Relaxed structures from a DFT study of Rh on W's site in WO3 (P21/c)

They can include metastable forms and reference structures, such as a clean host or a free molecule. Learned potentials proposed many of the starting structures, and made any amorphous part.

A periodic cell (48 O, 1 Rh and 15 W atoms, charge -1, net moment 2 μB), relaxed in DD-RSH-CAM with forces of up to 0.19 eV/Å left:
64
Lattice="0 -10.3897 0 10.5708 0 0.0118 5.0934 -5.1948 7.7434" pbc="T T T"
O 4.024 -6.661 0.018
O 9.223 -6.681 0.022
O 9.27 -1.507 0.01
O 1.305 -8.905 0.137
W 6.562 -3.878 1.628
W 6.544 -9.17 1.656
W 1.264 -3.982 1.655
O 7.782 -10.471 1.785
O 5.13 -10.27 1.762
O 10.383 -10.34 1.845
O 2.517 -5.283 1.776
O 7.788 -5.248 1.788
O 5.147 -5.053 1.782
O 10.417 -5.104 1.76
O 2.541 -10.516 1.85
Rh 1.283 -9.085 1.874
O 7.958 -2.669 2.023
O 5.348 -2.46 2.009
O 7.942 -7.874 2.098
O 2.759 -7.842 2.101
O 5.396 -7.655 2.088
O 10.576 -7.666 2.125
O 2.685 -2.731 2.105
O 10.633 -2.539 2.107
W 3.838 -11.719 2.192
W 9.275 -11.695 2.194
W 9.179 -6.556 2.206
W 3.958 -6.546 2.203
O 6.481 -9.311 3.846
O 11.792 -9.268 3.84
O 6.493 -4.052 3.82
O 3.926 -11.532 3.918
O 9.137 -11.539 3.923
O 3.937 -6.257 3.926
O 9.143 -6.264 3.921
O 11.77 -4.138 3.859
W 6.457 -9.007 5.541
W 6.469 -3.832 5.509
W 11.74 -3.809 5.549
O 10.265 -13.155 5.643
O 12.952 -12.891 5.628
W 11.76 -8.993 5.559
O 4.989 -7.946 5.639
O 10.273 -7.945 5.639
O 7.665 -7.694 5.626
O 12.96 -7.678 5.639
O 4.997 -13.168 5.716
O 7.65 -12.905 5.74
O 10.567 -10.532 5.928
O 7.877 -10.31 5.946
O 13.165 -10.304 5.919
O 5.273 -10.538 5.98
O 5.307 -5.313 6.03
O 10.555 -5.343 5.987
O 7.859 -5.102 5.96
O 13.174 -5.108 5.964
W 9.135 -11.598 6.056
W 14.417 -11.614 6.063
W 9.128 -6.417 6.053
W 14.425 -6.396 6.062
O 11.689 -8.899 7.639
O 11.688 -14.091 7.687
O 6.406 -8.899 7.688
O 9.039 -6.699 7.747

A periodic cell (48 O, 1 Rh and 15 W atoms, charge -2, net moment 1 μB), relaxed in DD-RSH-CAM with forces of up to 0.16 eV/Å left:
64
Lattice="0 -10.3897 0 10.5708 0 0.0118 5.0934 -5.1948 7.7434" pbc="T T T"
O 4.059 -6.636 0.019
O 9.28 -1.5 0.019
W 6.56 -9.157 1.661
W 1.274 -3.968 1.659
W 6.557 -3.878 1.66
O 2.559 -10.537 1.822
O 7.774 -10.488 1.779
O 5.144 -10.273 1.772
O 2.497 -5.295 1.775
O 7.764 -5.271 1.842
O 5.129 -5.058 1.833
O 10.402 -5.078 1.766
O 10.371 -10.346 1.874
Rh 1.279 -9.085 1.869
O 10.558 -7.649 2.034
O 7.972 -2.691 2.02
O 5.364 -2.472 2.015
O 7.944 -7.891 2.087
O 2.764 -7.838 2.053
O 5.394 -7.667 2.104
O 2.694 -2.746 2.097
O 10.644 -2.532 2.117
W 3.833 -11.695 2.173
W 9.275 -11.689 2.198
W 3.952 -6.554 2.207
W 9.2 -6.551 2.191
O 11.793 -9.207 3.85
O 9.112 -11.551 3.934
O 3.917 -11.517 3.908
O 6.493 -9.314 3.853
O 3.896 -6.288 3.939
O 9.194 -6.311 3.922
O 11.774 -4.139 3.863
O 6.501 -4.019 3.883
W 6.456 -8.997 5.547
O 10.242 -13.174 5.646
O 12.919 -12.866 5.624
W 11.763 -9.003 5.559
O 4.975 -7.959 5.641
O 7.65 -7.681 5.632
W 6.461 -3.82 5.59
W 11.734 -3.804 5.553
O 4.952 -13.164 5.688
O 10.253 -7.972 5.671
O 12.94 -7.654 5.687
O 7.634 -12.875 5.791
O 10.585 -10.554 5.896
O 13.18 -10.284 5.884
O 7.906 -5.106 5.904
W 14.427 -11.615 6.039
O 5.292 -10.546 5.977
O 7.897 -10.287 5.96
W 9.148 -6.419 6.04
O 10.593 -5.361 5.989
O 5.309 -5.339 6.01
O 13.194 -5.077 5.976
W 9.134 -11.595 6.054
W 14.411 -6.399 6.063
O 6.402 -14.146 7.731
O 11.684 -14.083 7.687
O 14.284 -11.84 7.744
O 6.402 -8.893 7.688
O 11.681 -8.946 7.666
O 9.051 -6.695 7.742

A periodic cell (48 O, 1 Rh and 15 W atoms, charge -3), relaxed in DD-RSH-CAM with forces of up to 0.15 eV/Å left:
64
Lattice="0 -10.3897 0 10.5708 0 0.0118 5.0934 -5.1948 7.7434" pbc="T T T"
O 4.059 -6.622 0.011
O 6.587 -3.788 0.019
O 3.962 -1.506 0.012
O 9.273 -1.51 0.016
W 6.564 -9.144 1.658
W 1.272 -3.954 1.657
O 2.565 -10.536 1.803
O 7.767 -10.496 1.765
O 5.147 -10.269 1.765
O 10.381 -10.348 1.806
Rh 1.284 -9.084 1.801
O 2.488 -5.292 1.764
O 10.401 -5.077 1.766
W 6.56 -3.885 1.773
O 7.764 -5.295 1.908
O 5.114 -5.066 1.897
O 2.761 -7.846 1.989
O 10.56 -7.652 1.979
O 7.953 -7.908 2.088
O 5.39 -7.672 2.096
O 2.689 -2.741 2.098
O 7.981 -2.693 2.063
O 5.351 -2.465 2.051
O 10.647 -2.531 2.107
W 3.841 -11.688 2.174
W 9.28 -11.67 2.171
W 3.936 -6.56 2.195
W 9.212 -6.55 2.189
O 6.497 -9.316 3.845
O 11.784 -9.191 3.844
O 3.907 -11.492 3.911
O 9.161 -11.489 3.904
O 9.244 -6.353 3.925
O 3.826 -6.348 3.929
O 11.774 -4.14 3.853
O 6.495 -4.003 3.975
W 6.458 -8.992 5.54
W 11.74 -3.803 5.546
O 10.247 -13.178 5.639
O 12.908 -12.854 5.62
W 11.748 -9.027 5.561
O 4.957 -7.99 5.63
O 7.635 -7.663 5.626
O 4.911 -13.143 5.709
O 7.673 -12.805 5.705
O 10.24 -8.002 5.706
O 12.909 -7.669 5.723
W 6.463 -14.179 5.765
O 10.598 -10.571 5.893
O 13.18 -10.279 5.884
O 5.278 -5.394 5.931
O 7.951 -5.11 5.903
W 9.112 -11.6 6.041
W 14.434 -11.611 6.042
O 5.305 -10.546 5.985
O 7.915 -10.246 5.962
W 9.156 -6.417 6.047
W 14.399 -6.411 6.047
O 10.614 -5.372 5.995
O 13.188 -5.071 5.97
O 6.441 -14.159 7.592
O 11.687 -14.073 7.684
O 6.402 -8.881 7.684
O 14.265 -11.818 7.751

A periodic cell (48 O, 1 Rh and 15 W atoms, charge +3, net moment 2 μB), relaxed in DD-RSH-CAM with forces of up to 0.16 eV/Å left:
64
Lattice="0 -10.3897 0 10.5708 0 0.0118 5.0934 -5.1948 7.7434" pbc="T T T"
O 9.399 -6.711 0.057
O 4.054 -1.433 0.092
O 6.736 -3.502 0.159
O 10.354 -10.12 1.503
Rh 1.201 -9.005 1.641
W 6.49 -9.126 1.668
O 7.737 -5.407 1.661
O 5.07 -5.025 1.715
W 1.207 -3.93 1.654
O 7.742 -10.517 1.822
O 5.04 -10.246 1.827
O 2.451 -5.275 1.818
O 10.341 -4.986 1.844
O 10.706 -2.281 1.913
O 8.021 -7.931 2.05
O 5.363 -7.603 1.953
W 6.558 -4.165 2.008
O 2.81 -2.696 1.987
O 2.717 -7.948 2.058
W 3.83 -6.581 2.148
W 9.084 -1.447 2.149
O 2.299 -10.553 2.169
O 10.689 -7.57 2.236
W 9.216 -6.601 2.248
O 5.579 -2.479 2.243
W 4.12 -1.512 2.223
O 8.084 -2.872 2.287
O 12.359 -10.127 3.24
O 9.262 -11.422 3.82
O 6.434 -9.146 3.82
O 3.909 -6.307 3.844
O 6.52 -4.36 3.848
O 11.748 -3.906 3.8
O 3.921 -11.587 3.909
O 9.043 -6.282 3.939
O 7.673 -12.887 5.471
W 6.403 -8.918 5.529
O 12.874 -7.754 5.521
W 11.707 -3.733 5.517
W 6.581 -3.868 5.605
O 5.038 -13.158 5.665
O 10.264 -13.047 5.66
O 12.962 -12.867 5.727
O 4.925 -7.894 5.672
O 7.637 -7.631 5.72
O 7.83 -10.275 5.819
O 10.298 -7.922 5.759
O 13.048 -5.139 5.834
O 5.229 -10.489 5.917
O 10.56 -10.397 5.891
O 10.453 -5.254 5.895
W 9.107 -11.508 5.977
W 14.35 -6.357 6.048
W 14.519 -11.709 6.095
O 13.124 -10.306 6.056
W 9.217 -6.511 6.1
O 5.173 -5.268 6.069
O 7.781 -5.069 6.124
W 11.865 -9.025 6.192
O 11.653 -14.156 7.705
O 6.434 -13.77 7.66
O 8.992 -11.775 7.674
O 6.371 -8.951 7.686
O 14.152 -6.688 7.744

A periodic cell (48 O and 16 W atoms), relaxed in DD-RSH-CAM with forces of up to 0.15 eV/Å left:
64
Lattice="0 -10.3897 0 10.5708 0 0.0118 5.0934 -5.1948 7.7434" pbc="T T T"
O 3.915 -6.713 0.035
O 9.233 -6.679 0.047
O 3.952 -1.489 0.037
O 9.207 -1.514 0.041
O 10.43 -10.274 1.723
W 1.242 -9.159 1.663
W 6.542 -9.163 1.669
O 5.122 -5.075 1.706
W 1.248 -3.968 1.662
W 6.518 -3.966 1.662
O 2.548 -10.433 1.813
O 7.835 -10.44 1.816
O 5.151 -10.278 1.754
O 2.523 -5.251 1.808
O 7.806 -5.244 1.825
O 10.408 -5.068 1.761
O 7.973 -7.864 2.116
O 5.374 -7.654 2.059
O 10.657 -7.651 2.079
O 2.691 -2.676 2.108
O 5.378 -2.46 2.067
O 10.665 -2.45 2.065
W 3.902 -11.759 2.202
W 9.189 -11.772 2.214
O 2.686 -7.866 2.158
W 3.91 -6.575 2.204
W 9.193 -6.562 2.21
O 7.977 -2.678 2.154
O 6.466 -9.286 3.837
O 11.724 -9.314 3.845
O 6.427 -4.119 3.842
O 11.743 -4.088 3.841
O 3.914 -11.491 3.905
O 9.224 -11.469 3.913
O 3.951 -6.259 3.9
O 9.195 -6.288 3.913
W 6.463 -9.004 5.538
W 11.749 -9.004 5.543
W 6.463 -3.81 5.537
W 11.749 -3.81 5.543
O 7.689 -12.911 5.588
O 12.976 -12.911 5.636
O 7.686 -7.713 5.635
O 12.974 -7.716 5.596
O 5 -13.123 5.684
O 10.289 -13.121 5.682
O 4.999 -7.925 5.664
O 10.285 -7.928 5.679
O 7.836 -10.338 5.932
O 13.122 -10.337 5.941
O 7.84 -5.137 5.938
O 13.126 -5.144 5.931
O 5.237 -10.501 5.989
O 10.52 -10.502 6.035
O 5.242 -5.308 6.034
O 10.528 -5.309 5.996
W 9.123 -11.607 6.082
W 14.41 -11.607 6.087
W 9.126 -6.411 6.079
W 14.413 -6.412 6.088
O 6.454 -14.058 7.712
O 11.719 -14.094 7.709
O 6.423 -8.897 7.701
O 11.735 -8.869 7.708

A periodic cell (48 O, 1 Rh and 15 W atoms, charge -1, net moment 2 μB), relaxed in DD-RSH-CAM with forces of up to 0.24 eV/Å left:
64
Lattice="0 -10.3897 0 10.5708 0 0.0118 5.0934 -5.1948 7.7434" pbc="T T T"
O 4.081 -6.672 0.036
O 9.22 -6.637 0.014
O 3.964 -1.501 0.005
O 9.265 -1.495 0.037
W 6.508 -9.084 1.648
W 1.347 -4.02 1.641
O 2.509 -5.343 1.711
W 6.545 -3.904 1.668
O 2.576 -10.535 1.821
O 7.744 -10.469 1.751
O 5.147 -10.254 1.759
O 7.761 -5.286 1.835
O 5.114 -5.064 1.836
O 10.4 -5.003 1.792
O 10.408 -10.412 1.884
Rh 1.29 -9.102 1.877
O 10.578 -7.636 2.04
O 7.998 -2.708 2.032
O 5.37 -2.478 2.011
O 2.772 -7.858 2.068
O 7.969 -7.906 2.075
O 5.419 -7.644 2.14
O 2.656 -2.737 2.09
O 10.604 -2.526 2.135
W 3.85 -11.688 2.165
W 9.117 -11.597 2.198
W 3.944 -6.566 2.222
W 9.205 -6.554 2.19
O 6.506 -9.319 3.839
O 11.808 -4.145 3.835
O 3.928 -11.527 3.894
O 9.034 -11.503 3.926
O 11.805 -9.221 3.856
O 3.875 -6.276 3.938
O 9.189 -6.309 3.913
O 6.506 -4.027 3.878
W 6.466 -8.999 5.533
W 11.74 -3.804 5.526
O 10.251 -13.16 5.598
O 12.93 -12.873 5.623
W 11.768 -9.007 5.562
O 4.993 -7.947 5.641
O 7.67 -7.695 5.623
W 6.461 -3.825 5.586
O 4.957 -13.161 5.686
O 10.268 -7.966 5.672
O 12.952 -7.669 5.696
O 7.644 -12.888 5.797
O 10.571 -10.555 5.898
O 13.177 -10.301 5.892
O 7.901 -5.12 5.907
W 14.435 -11.615 6.05
O 5.289 -10.537 5.966
O 7.889 -10.299 5.991
W 9.152 -6.419 6.045
O 5.3 -5.337 6.014
O 10.59 -5.347 5.979
O 13.184 -5.081 5.984
W 9.133 -11.602 6.076
W 14.407 -6.401 6.082
O 6.402 -14.152 7.731
O 11.652 -14.035 7.684
O 11.683 -8.96 7.678
O 6.42 -8.896 7.687
